DFT results

PET-OMat-S (machine-learned potential) run on Mo1 Pd4 W1 (P4/mmm) finished: E_f = -0.09 eV atom⁻¹
TM run on Ge1 Mg1 N2 (R-3m) finished: mean atomic volume = 9.4 Å3/atom
r²SCAN run on In4 Nb1 Rh6 Ti1 (Pmmm) finished: DOS near E_F (about ±0.4 eV) = 0.636 states/eV per atom, energy relative to the I4/mmm ordering = -0.477 meV per atom
r²SCAN+D3(BJ) run on Hf1 Se10 Sn4 (P-3m1), +1.5% (0001) biaxial strain, out-of-plane dimension fixed finished: mean nearest-neighbor separation = 2.718 angstrom, minimum first-shell distance around Sn = 2.725 angstrom, longest Sn–neighbour distance in the first coordination sphere = 2.725 angstrom
GW (G₀W₀@PBE) run on Hf1 N1 (P6_3/mmc) (remark: doubtful) finished: average Fermi velocity = 7.110 10⁵ m/s
PET-OMat-S (machine-learned potential) run on Mn1 Ni1 Sn1 (F-43m) finished: G_H = 32.84 GPa, Young's modulus (Voigt–Reuss–Hill average) = 88.22 GPa, c11 = 140.7 GPa, c12 = 70.16 GPa, c44 = 31.33 GPa, VRH Poisson's ratio = 0.343
GGA-PBEsol run on Ag3 Cu1 S2 (I4_1/a) finished: mean atomic volume = 18.1 Å3/atom; vs measured: Ag3 Cu1 S2 (I41/amd): volume 18.41 Å³/atom (diffraction)
DFT-LDA run on Al3 As1 Ga1 P3 (R3m) finished: harmonic average of the effective mass of holes over crystal directions = 0.285 m0, G_H = 48.91 GPa, Young's modulus (Voigt–Reuss–Hill average) = 123.1 GPa, c11 = 159.3 GPa, c12 = 52.78 GPa